Simulation summary

PBEsol gives γ-N3Nb4 (+2% (100) biaxial strain) a mean density of states in a window of roughly ±0.2 eV centred on EF of 0.416 states/eV per atom, a total energy per atom referenced to zero strain of 20.01 meV/atom and a mean in-plane stress (negative in compression) of 13.17 GPa.
Experimentally, ZrO2 (P21/c) has a volume of 11.73 Å³/atom (298 K, diffraction). PBEsol predicts that ZrO2 [Pbca] has a mean atomic volume of 13.2 Å^3/atom.
PBEsol predicts that gallium aluminum tin oxide (Ga2Al2SnO8) [C2/m] (-1% (001) biaxial strain) has a longest Al–neighbour distance in the first coordination sphere of 2.017 Å and a strain perpendicular to the (001) plane of 0.634 %.
rev-vdW-DF2 gives PbFCl-type bismuth(III) oxybromide (+1.5% [100] uniaxial strain) a me* of 0.40 m₀.
As measured, Cs3Bi (phase not stated) at ambient pressure has a band gap of 0.5 eV. GW (G0W0 from PBE) gives tricesium bismuthide [Fm-3m] (at p = 2 GPa) a calculated bandgap of 1.47 eV.
Experimentally, Cs2SnCl6 (Fm-3m) has a highest zone-centre phonon of 308 cm⁻¹ (vacancy-ordered double perovskite, powder, Raman spectroscopy). PET-MAD-S 1.6 (machine-learned potential) gives vacancy-ordered double perovskite cesium chlorostannate (remark: without LO-TO splitting) a highest phonon wavenumber at q = 0 (without LO–TO splitting) of 293 cm⁻¹.
In experiments on unstrained Si3N4 (P31c), the volume is 10.49 Å³/atom (diffraction). PET-OMAD-S (machine-learned potential) gives α-trisilicon tetranitride [P31c] (+1.5% (0001) biaxial strain) a mean atomic volume of 10.8 Å^3/atom.
PBEsol predicts that yttrium indium aluminum nitride (Y3InAlN5) [Cm] has a calculated bandgap of 1.22 eV.
PBEsol predicts that In5P3As2 [Imm2] has a lowest q = 0 optical phonon frequency ν_opt (minus sign if imaginary) of 45.96 cm⁻¹.
PBE gives molybdenum manganese nickel boride (Mo3Mn2NiB) [Fd-3m] a net magnetization of 0.00 μB per atom.
r2SCAN gives BaHI [P4/nmm] (+2.25% shear strain between [100] and [001]) a hole effective mass mh* harmonically averaged over directions of 0.726 m₀.
Measurements on Na2MnCl4 (Pbam) find a = 6.93, b = 11.86, c = 3.86 Å (diffraction, on the paper's own axes). Measurements on unstrained Na2MnCl4 (Sr2PbO4 type, Pbam) find a density of 2.54 g/cm³ (single crystal, X-ray density). PBE gives sodium manganese chloride (Na2MnCl4) [Pbam] (-3% [001] uniaxial strain) an a-axis lattice constant of 6.987 Å, a unit cell dimension b of 12.23 Å, a c-axis length of 3.756 Å, a mass per unit volume of 2.511 g cm⁻³, a mean NN distance of 2.617 Å and a minimum first-shell coordination distance d_min of Mn of 2.520 Å.
GFN1-xTB (tight binding) predicts that WNbS3Se [Cm] has a mean density of states in a window of roughly ±0.4 eV centred on EF of 0.554 states/eV per atom, a Hill-averaged shear modulus GH of 21.04 GPa, a Young's modulus E in the Hill approximation of 56.57 GPa and a ν_VRH of 0.344.
When unstrained BN (P63/mmc) is measured, the volume is 9.04 Å³/atom (diffraction). LDA gives hexagonal boron nitride (-2.4% [11-20] uniaxial strain) a mean atomic volume of 8.4 Å^3/atom.
When CuBiTe2 (phase not stated) is measured, the formation enthalpy is -61.3 kJ/mol, or -0.159 eV/atom (298 K, EMF). PBE gives copper bismuth telluride (CuBiTe2) [P3m1] a formation energy of -0.01 eV per atom.
r2SCAN predicts that Ge4Sn [I-4m2] has a lowest q = 0 optical phonon frequency ν_opt (minus sign if imaginary) of 49.85 cm⁻¹.
GW (G0W0 from PBE) gives MoSSe [P63mc] (+2.25% biaxial strain in the (0001) plane) a calculated minimum direct energy gap of 1.813 eV.
PBE predicts that intermetallic TaCo3 [Pm-3m] (at the lattice parameters of TaRu3) (remark: without LO-TO splitting) has a highest phonon wavenumber at q = 0 (without LO–TO splitting) of 132 cm⁻¹.
When CsGeI3 (Pm-3m) is measured, a = 6.05 Å (cubic perovskite, 573 K). PBEsol predicts that cubic cesium triiodogermanate has a mass per unit volume of 4.905 g cm⁻³, a mean NN distance of 3.158 Å, an a-axis lattice constant of 5.833 Å and a ⟨dNN⟩ (Cs site, 12-fold coordination) of 4.125 Å.
LDA gives MoSe2Te2Ti [P-6m2] (-1.6% (0001) biaxial strain) a mean density of states in a window of roughly ±0.2 eV centred on EF of 0.631 states/eV per atom.
LDA predicts that D022 niobium trialuminide [I4/mmm] has a mean atomic volume of 15.3 Å^3/atom.
Experimentally, In0.75Ga0.25P (P63mc) has a band gap of 1.6 eV (nanostructure, 10 K, photoluminescence assigned to band-to-band emission). PBE gives indium gallium phosphide (In3GaP4) [P-43m] a calculated bandgap of 0.62 eV.
PBEsol predicts that Li3Sb [P4/mmm] has a mean density of states in a window of roughly ±0.2 eV centred on EF of 0.457 states/eV per atom and an avg. Fermi velocity vF of 5.547 10⁵ m/s.
LDA predicts that NaCl-type indium(II) selenide has an elastic stiffness c44 of 15.41 GPa.
r2SCAN gives Al4CHf8N3 [P-3m1] a mass per unit volume of 10.46 g cm⁻³, a mean NN distance of 2.412 Å, an a-axis lattice constant of 3.197 Å, a c-axis length of 28.50 Å and a ⟨dNN⟩ (Hf site, 3-fold coordination) of 2.238 Å.
SevenNet-0 (machine-learned potential) predicts that GeHf2O8Zr [Pmm2] has a mean atomic volume of 11.2 Å^3/atom.
PET-OMat-S+D3(BJ) (machine-learned potential) gives InGa3Te4 [P3m1] (on the lattice of InGa3Se4) (remark: without LO-TO splitting) a highest phonon wavenumber at q = 0 (without LO–TO splitting) of 316 cm⁻¹.
rSCAN gives O4SiSn [F-43m] a calculated bandgap of 3.61 eV.
PBE gives AlBN2 [P-4m2] a mean atomic volume of 8.2 Å^3/atom.
PBEsol predicts that InAl2N3 [Cmc21] (-1.5% uniaxial strain along [001]) has a mean atomic volume of 11.8 Å^3/atom.
HSE06 gives an ultrathin sheet of Ga2SSe (+1% uniaxial strain along the shortest lattice vector) a calculated minimum direct energy gap of 2.954 eV.
PBEsol gives lead calcium zirconium oxide (PbCaZr2O6) [P4/mmm] (remark: doubtful) a hole effective mass mh* harmonically averaged over directions of 1.911 m₀.